Computed values

MgCN2 (R-3m) / a learned potential, at 300 K with vibrations, on a structure that the potential relaxed and DFT didn't / V(300 K) from an ML potential including phonons 10.93 A^3/atom
La4BiTe3 (I4/mmm) / a learned potential, at 300 K with vibrations, on a structure that the potential relaxed and DFT didn't / V(300 K) from an ML potential including phonons 33.84 A^3/atom
intermetallic TaPt3 (Pmmn, orthorhombic) / a learned potential, at 300 K with vibrations, on a structure that the potential relaxed and DFT didn't / V(300 K) from an ML potential including phonons 15.39 A^3/atom; vs expt.: volume 15.39 Å³/atom (diffraction)
orthorhombic MgSiN2 (Pna21) / a learned potential, at 300 K with vibrations, on a structure that the potential relaxed and DFT didn't / V(300 K) from an ML potential including phonons 10.63 A^3/atom
PdAu (R-3m) / a learned potential, at 300 K with vibrations, on a structure that the potential relaxed and DFT didn't / V(300 K) from an ML potential including phonons 15.77 A^3/atom
KAg2Cl3 (Immm) / a learned potential, at 300 K with vibrations, on a structure that the potential relaxed and DFT didn't / V(300 K) from an ML potential including phonons 25.55 A^3/atom
gallium aluminum nitride (GaAl2N3) (Cmc2_1, orthorhombic) / a learned potential, at 300 K with vibrations, on a structure that the potential relaxed and DFT didn't / V(300 K) from an ML potential including phonons 10.77 A^3/atom
titanium iridium oxide (Ti3IrO) (Cmcm, orthorhombic) / a learned potential, at 300 K with vibrations, on a structure that the potential relaxed and DFT didn't / V(300 K) from an ML potential including phonons 13.47 A^3/atom
Mo2SbS2 (P21/m) / a learned potential, at 300 K with vibrations, on a structure that the potential relaxed and DFT didn't / V(300 K) from an ML potential including phonons 18.65 A^3/atom; vs expt.: volume 18.68 Å³/atom (diffraction)
Ag2Al2Te3S (C2) / a learned potential, at 300 K with vibrations, on a structure that the potential relaxed and DFT didn't / V(300 K) from an ML potential including phonons 27.47 A^3/atom
alpha-dititanium trioxide / a learned potential, at 300 K with vibrations, on a structure that the potential relaxed and DFT didn't / V(300 K) from an ML potential including phonons 10.40 A^3/atom; vs expt.: volume 10.53 Å³/atom (diffraction)